Computed values

When Cu2ZnNiO5 (space group P2/m) is calculated with r2SCAN+U (remark: the magnetic order is undecided), the net spin moment is 0.06 μ_B/atom. We ran r²SCAN on Cr2GaGe (space group P4/nmm) and found that its highest magnetic moment on any atom is 3.24 Bohr magnetons, its μ_0M is 0.06 T and its abs((N_↑ − N_↓)/(N_↑ + N_↓)) at E_F is 25 %. When Sr2FeTaO6 (space group P21/c) is calculated with r2SCAN+U, the atomic volume is 12.5 Å³/atom. Experiment gives it a volume of 12.57 Å³/atom (diffraction). When SnSi6 (space group P21/m) is calculated with r²SCAN, the atomic volume is 22.2 Å³/atom. When MoS3 (space group Cm) is calculated with r2SCAN+rVV10, the atomic volume is 22.8 Å³/atom. When the (10-11) face of RbAu (space group P63/mmc) is calculated with r²SCAN, the γ_surf is 0.04 J/m^2. We ran r2SCAN+U on Mn2VO6 (space group P21/c) and found that its crystallographic density D_x is 5.01 g cm⁻³. When TiNbSn2 (space group R-3m) is calculated with r²SCAN, the E_form is -0.26 eV atom⁻¹. We ran r2SCAN+rVV10 on Y2Pt2Te5 (space group C2/m) and found that its net spin moment is 0.00 μ_B/atom. We ran r²SCAN on NdCoSi (space group I41md) and found that its E_form is -0.51 eV atom⁻¹. We ran r²SCAN on LuIrO4 (space group Cmc21) and found that its crystallographic density D_x is 9.64 g cm⁻³, its decomposition energy (negative if stable) is 149 meV per atom, its cohesive energy is 5.76 eV atom⁻¹ and its electronic DOS g(E_F) is 0.15 per eV per atom. When NaCuMnGeO4 (space group P2/c) is calculated with r2SCAN+U, the shear modulus of elasticity is 54 GPa and the Young modulus is 143 GPa.